Calculated properties

monoclinic ScLuSi2O7 in C2, No. 5 (external pressure of 2 GPa) was studied in HSE06, where its calculated lowest direct band-gap energy E_dir equals 6.735 eV.
Within HSE06@PBE, W2PtS4Se2 in Cm is found to have a calculated lowest direct band-gap energy E_dir of 0.892 eV.
tetragonal PbHfBa2O6 in P4/mmm, No. 123 was studied in HSE06@PBE, where its calculated lowest direct band-gap energy E_dir equals 2.256 eV.
orthorhombic CuSbS2 in Pnma, No. 62 (+1.8% [100]/[001] shear strain) was studied in PBEsol, where its calculated lowest direct band-gap energy E_dir equals 0.947 eV. Experiment gives unstrained CuSbS2 (Pnma) a smallest direct gap of 1.6 eV (300 K, optical absorption).
Within GW (G0W0 from PBEsol), rhombohedral TiMg2GeO6 in R3, No. 146 is found to have a calculated lowest direct band-gap energy E_dir of 5.458 eV.
Within LDA, trigonal CdPbSSe in P3m1, No. 156 is found to have a calculated lowest direct band-gap energy E_dir of 1.575 eV.
Within GW (G0W0 from PBE), TiO2-II (under uniaxial strain of +1.6% in the [001] direction) is found to have a calculated lowest direct band-gap energy E_dir of 4.055 eV. As measured, unstrained TiO2 (anatase, I41/amd) has a smallest direct gap of 3.5 eV.
trigonal InGaAsSb in P3m1, No. 156 was studied in HSE06, where its calculated lowest direct band-gap energy E_dir equals 0.378 eV.
Within PBE, trigonal Al2InP3 in P3m1, No. 156 (at the lattice parameters of InAl2As3) is found to have a calculated lowest direct band-gap energy E_dir of 0.957 eV.
Within HSE06@PBE, tetragonal ZnCd2MgTe4 in I-4, No. 82 is found to have a calculated lowest direct band-gap energy E_dir of 1.814 eV.
Within PBE, tetragonal GeSnO3 in I4/m, No. 87 (external pressure of 0.5 GPa) is found to have a calculated lowest direct band-gap energy E_dir of 1.700 eV.
Within HSEsol, tetragonal TiSrO3 in P4mm, No. 99 (external pressure of 3 GPa) is found to have a calculated lowest direct band-gap energy E_dir of 3.606 eV. As measured, TiSrO3 (cubic perovskite) at ambient pressure has a smallest direct gap of 3.75 eV (Γ-Γ).
trigonal In2SSe2 in P-3m1, No. 164 (-1% (0001) biaxial strain) was studied in mBJ, where its calculated lowest direct band-gap energy E_dir equals 1.536 eV.
trigonal Ga5InP3As3 in P3m1, No. 156 (external pressure of 1.5 GPa) was studied in PBE, where its calculated lowest direct band-gap energy E_dir equals 0.598 eV.
Within GW (G0W0 from PBE), rutile SnO2 in P42/mnm, No. 136 is found to have a calculated lowest direct band-gap energy E_dir of 2.769 eV. In experiments on it, the band gap is 3.6 eV (n-type).
Cs2NaAuCl6 in I4/mmm was studied in HSE06@PBE, where its calculated lowest direct band-gap energy E_dir equals 2.226 eV.
K4HI3 in P4/mmm was studied in PBE0@PBE, where its calculated lowest direct band-gap energy E_dir equals 5.186 eV.
Within LDA, rhombohedral AgHF2 in R-3m, No. 166 is found to have a calculated lowest direct band-gap energy E_dir of 1.399 eV.
Within HSE06, tetragonal TiRb3F7 in P4/mbm, No. 127 (under uniaxial strain of -1.5% in the [100] direction) is found to have a calculated lowest direct band-gap energy E_dir of 4.959 eV.
zincblende BaS was studied in GW (G0W0 from LDA), where its calculated lowest direct band-gap energy E_dir equals 4.678 eV. When BaS (NaCl structure, Fm-3m) is measured, the smallest direct gap is 3.94 eV (2 K, at X).
orthorhombic Ta2O5 in Cmmm, No. 65 was studied in GW (G0W0 from PBE), where its calculated lowest direct band-gap energy E_dir equals 4.057 eV. When Ta2O5 (Amm2) is measured, the band gap is 4.0 eV (powder, diffuse reflectance).
K2CuBiBr6 in Fm-3m (at 1 GPa) was studied in GLLB-SC, where its calculated lowest direct band-gap energy E_dir equals 2.928 eV.
Within LDA (VWN), 3R-MoS2 in R3m, No. 160 is found to have a calculated lowest direct band-gap energy E_dir of 1.730 eV.
Within PBE, chalcopyrite GaCuSe2 (external pressure of 6 GPa) is found to have a calculated lowest direct band-gap energy E_dir of 0.414 eV. In the lab, GaCuSe2 (I-42d) at ambient pressure shows a band gap of 1.7 eV (experimental value quoted from Samanta).